First-principles data

Compound	Space group	Case	Theory	Remark	Result	experimental value
Ti<sub>4</sub>Cr	No. 87	-	AM05	-	volume 15.4 Å³ per atom	-
SnGeSiO6	P312	-3% biaxial strain in the (0001) plane	DD-r2SCANH	-	calculated band gap 6.25 eV	-
C<sub>2</sub>ClNO	No. 2	at 6 GPa	SCAN+rVV10	-	calculated smallest direct gap 2.881 eV	-
La3Cd	Pm-3m	-	AM05	-	volume 30.8 Å³ per atom	-
Bi2O3	Fdd2	-	PET-OMAD-S (machine-learned potential)	-	volume 23.7 Å³ per atom	Bi2O3 (P-421c): volume 16.91 Å³/atom (diffraction)
Cd5MgS4Te2	P3m1	-	PBEsol+D3	-	volume 26.7 Å³ per atom	-
CH<sub>4</sub> (methane)	No. 217	-	HSE06+D3	doubtful: the pseudopotential, basis or grid may have caused an error	density 0.567 g/cm³	-
YBiV<sub>2</sub>O<sub>8</sub>	No. 119	-	PET-OMAD-S (machine-learned potential)	-	shear modulus (Hill average) 41.73 GPa; Young's modulus (Hill average) 112.6 GPa; highest zone-centre vibration of the computed cell 871.1 cm⁻¹; energy of mixing from BiVO4 and YVO4 in the I41/amd structure 5.052 meV/atom; Poisson's ratio (Hill average) 0.349; longitudinal speed of sound in a polycrystal 5.806 km/s	-